According to HSE06, RuIr2Cu in P4/mmm has a lowest optical-branch frequency at the BZ center (negative for an imaginary mode) of 116.5 cm^-1.

At the WC level, CsNaOsO4 in I-4 shows a formation energy per atom of -1.46 eV/atom.

At the PBEsol level, SnPbSeTe in Pmm2 shows a ρ<sub>calc</sub> of 7.228 g/cm3, a mean nearest-neighbour distance of 2.990 angstrom, a length of lattice vector a of 4.374 angstrom, a length of lattice vector b of 6.204 angstrom, a cell parameter along the c axis of 4.508 angstrom and an average Pb-site bond length (3 nearest neighbors) of 3.107 angstrom.

At the WC level, TaSc<sub>2</sub>LiO<sub>6</sub> in R3, #146 shows a Debye temperature derived from elastic moduli of 503.1 K.

According to r2SCAN+SOC, ZrZn5 in Cmmm has a DOS near E<sub>F</sub> (about ±0.2 eV) of 0.353 states/eV per atom.

According to PBEsol+SOC, Al<sub>2</sub>Na<sub>2</sub>Po<sub>3</sub>Te in Fmm2, #42 (remark: doubtful: it includes the strain energy of another functional's geometry) has a formation energy per atom of -0.41 eV/atom.

According to PBEsol, NaRhF6 in R-3 (-1.6% biaxial strain in the (0001) plane) (remark: without LO-TO splitting) has a highest phonon wavenumber at q = 0 (without LO–TO splitting) of 642 cm^-1.

According to r2SCAN, wurtzite GaP in P63mc has a ⟨ε<sub>∞</sub>⟩ of 9.189 and a n<sub>∞</sub> (orientational average) of 3.031. When GaP (F-43m) is measured, the electronic permittivity is 9.04 (300 K) and the refractive index is 3.36 (at 640 nm).

At the MACE-MPA-0 (machine-learned potential) level, YPdZn4 in R3m shows a volume of 17.1 A^3/atom.

According to HSE06, gamma-CsPbI3 in Pnma (-1% biaxial strain in the (001) plane) has a volume of 46.9 A^3/atom. In experiments on unstrained CsPbI3 (Pnma), the volume is 47.46 Å³/atom (295 K, diffraction).

According to rVV10, NiPdTe<sub>4</sub> in P2/m, #10 (remark: without LO-TO splitting) has a highest phonon wavenumber at q = 0 (without LO–TO splitting) of 198 cm^-1.

According to r2SCAN, CuPtAg in P4/nmm, #129 (in the CoPtCu lattice) has a DOS near E<sub>F</sub> (about ±0.2 eV) of 0.308 states/eV per atom.

According to PET-OMAD-S+D3(BJ) (machine-learned potential), ScSbSe3 in P21/m (-1% uniaxial strain along [100]) (remark: without LO-TO splitting) has a highest phonon wavenumber at q = 0 (without LO–TO splitting) of 270 cm^-1.

At the HSE06 level, Al2AsSb in P3m1 (at 0.5 GPa) shows a calculated minimum direct energy gap of 0.995 eV.

At the r2SCANh level, Ni2In-type SrF<sub>2</sub> in P6<sub>3</sub>/mmc, #194 shows a calculated bandgap of 8.04 eV.

At the PET-OMat-S (machine-learned potential) level, CuRhScSi<sub>2</sub> in I-4m2, #119 shows an elastic constant C<sub>44</sub> of 66.55 GPa, a ν (Hill average) of 0.337, an isotropic aggregate V<sub>P</sub> of 5.902 km s⁻¹, a S-wave velocity of the polycrystalline material of 2.926 km s⁻¹ and a Debye temperature derived from elastic moduli of 395.1 K.